DFT results

At the EAM (force field) level, tetragonal AgNi₂Zr₂ (space group P4/mbm, No. 127) shows a volume of 16.6 Å³ per atom. According to PBEsol, substitutional Ag on the Zn site in tetragonal AlZnFe₂ (space group I4̄m2, No. 119) (1 in 9) has a density of states within about 0.4 eV of the Fermi level of 0.701 states/eV per atom, a spin polarisation near the Fermi level of -35.39 %, a net spin moment of the cell of 37.55 μB and a largest spin moment on one atom of 2.234 μB. According to r2SCAN, neutral antisite Al on the Fe sublattice in tetragonal Al₅Fe (space group I4/mcm, No. 140) (24-atom cell) has a density of states within about 0.4 eV of the Fermi level of 0.370 states/eV per atom. At the OFR2 level, substitutional Mn on the Ge site in β-MoGe₂ (space group I4/mmm, No. 139) (5.56% Mn) shows a density of states within about 0.4 eV of the Fermi level of 0.305 states/eV per atom, a spin polarisation near the Fermi level of 23.78 %, a net spin moment of the cell of 3.601 μB and a largest spin moment on one atom of 3.542 μB. According to r2SCAN+rVV10, Fe substituting for Cu in chalcopyrite CuBSe2 (space group I-42d) (1 in 8) has a substitution energy of 0.79 eV. At the r2SCAN+rVV10+SOC level, substitutional S on the Si site in orthorhombic Ca₃SiO (space group Imma, No. 74) (1 in 6) shows a substitution energy of -0.62 eV. According to PBEsol, the monoclinic Ir₃Se₂Te₄ (110) surface (space group C2/m, No. 12) (3.9 Å film) has a calculated band gap of 0.00 eV. At the HSE06 level, tetragonal SnAg₄La₅ (space group P4/mmm, No. 123) (remark: doubtful: it includes the strain energy of another functional's geometry) shows a formation energy of -0.38 eV per atom. According to PBEsol, the (11-20) surface of MgYAlGe2 (space group P3m1) (8.5 Å film) has an electron affinity of 3.74 eV. At the PBEsol+D3 level, SiS2 (space group C2/c) shows a volume of 23.0 Å³ per atom. In the lab, SiS2 (I-42d) shows a volume of 21.34 Å³/atom (diffraction). According to r2SCAN+rVV10, substitutional W on the Ti site in trigonal IrTiSi (space group P31m, No. 157) (1 in 9) has a substitution energy of 2.24 eV. According to LDA, neutral antisite Co on the Ir sublattice in rhombohedral Co₂IrSc₄ (space group R3̄m, No. 166) (28-atom cell) has a density of states within about 0.4 eV of the Fermi level of 0.654 states/eV per atom.